DFT results

When the point defect Bi$_\text{Ge}$ in GeSiO$_{4}$ [C222$_{1}$] (1 in 4) is calculated with PBE+D3, the net spin moment of the cell is 1 μB and the largest spin moment on one atom is 0.278 μB.

We ran r²SCAN on a neutral Ni vacancy (site 2 of 2) in NaLaNi4Si2 [P-6m2] (32-atom cell) and found that its mean outward shift of the defect site's first shell of neighbours is 0.001 Å and its largest shift of a host atom is 0.144 Å.

When TiMoS$_{3}$Se [P3m1] is calculated with GFN1-xTB (tight binding) (remark: doubtful: it relaxed to a cell whose proportions differ from the given one's by over 8%), the density of states within about 0.4 eV of the Fermi level is 0.401 states/eV per atom.

We ran RPBE on the (010) surface of PdNiGeSi [Pmc2$_{1}$] (11.8 Å film) and found that its density of states within about 0.2 eV of the Fermi level is 0.412 states/eV per atom.

When the (0001) surface of hexagonal La$_{2}$O$_{3}$ (18.6 Å film) is calculated with PBEsol0, the computed band gap is 6.08 eV. Experimentally, bulk La2O3 (P-3m1) has a band gap of 5.4 eV (single crystal, optical absorption edge).

When a sheet of Al$_{2}$SeS [R3m] (1 layer) is calculated with HSE03, the ionization energy is 6.48 eV.

We ran r²SCAN on ZrTa$_{3}$C$_{4}$ [P2$_{1}$/m] and found that its volume is 11.5 Å³/atom.

When InS [I4/mcm] is calculated with GGA-PBEsol, the computed band gap is 0.00 eV. As measured, InS (orthorhombic, Pnnm) has a band gap of 1.9 eV.

When α-ZrSi is calculated with GGA-PBEsol, the density of states within about 0.2 eV of the Fermi level is 0.260 states/eV per atom.

We ran PBEsol+D3 on the (11-20) surface of CuPt-ordered InGaAs2 [R3m] (10.6 Å film) and found that its electron affinity is 4.25 eV.

When anatase-type SnO$_{2}$ is calculated with rigid-ion Morse (force field), the volume is 13.2 Å³/atom. As measured, SnO2 (P42/mnm) has a volume of 11.97 Å³/atom (diffraction).

We ran HSE on KAgO [I4/mmm] and found that its computed band gap is 2.97 eV.

When the (100) surface of BaNi2PAs [I4mm] (7.9 Å film) is calculated with GGA-PBEsol, the surface energy is 0.86 J/m2.

We ran GGA-PBEsol on the point defect Al$_\text{Mn}$ in H$_{4}$MnO$_{2}$Cl$_{2}$ [C2/m] (1 in 4) (remark: not the ground state) and found that its lattice constant a is 7.795 Å, its lattice constant b is 8.244 Å, its lattice constant c is 3.514 Å, its mean distance from the doped site to its 2 nearest neighbours is 1.886 Å and its change in volume per atom is -4.245 %.

We ran HSE on the (11$\bar{2}$0) surface of CdInAlO$_{4}$ [R3m] (8.4 Å film) and found that its computed smallest direct gap is 2.541 eV.

We ran optB86b-vdW on the (11$\bar{2}$0) surface of NaMoSO [R3m] (7.6 Å film) (remark: doubtful: it includes the strain energy of another functional's geometry) and found that its surface energy is 0.36 J/m2.

When the (010) surface of TiSi [Cmmm] (12.6 Å film) is calculated with GGA-PBE, the work function is 3.58 eV.

We ran HSE06@PBE on the (010) surface of InGaN$_{2}$ [Pmc2$_{1}$] (5.9 Å film) and found that its ionization energy is 6.00 eV.

We ran PBEsol+D3(BJ) on a sheet of MgAl$_{2}$H$_{8}$ [P$\bar{3}$m1] (3 layers) and found that its computed smallest direct gap is 4.654 eV.

When Al4P3As [Amm2] is calculated with GFN1-xTB (tight binding), the volume is 21.4 Å³/atom.

When Cs$_{2}$AgInBr$_{2}$Cl$_{4}$ [I4/mmm] is calculated with HSE (remark: doubtful: it includes the strain energy of another functional's geometry), the energy of mixing from Cs2AgInBr6 and Cs2AgInCl6 in the Fm-3m structure is 4.695 meV/atom.

When hcp La is calculated with GGA-PBEsol, the volume is 34.4 Å³/atom. In the lab, La (Fm-3m) shows a volume of 37.03 Å³/atom (diffraction).

We ran LDA+U on the point defect v$_\text{Mn}^{0}$ in Ruddlesden-Popper Sr$_{2}$MnO$_{4}$ (28-atom cell) and found that its net spin moment of the cell is 1.001 μB and its largest spin moment on one atom is 2.855 μB.

We ran SevenNet-0 (machine-learned potential) on the (001) surface of HfTiO$_{4}$ [P2/c] (7.6 Å film) and found that its surface energy is 1.06 J/m2.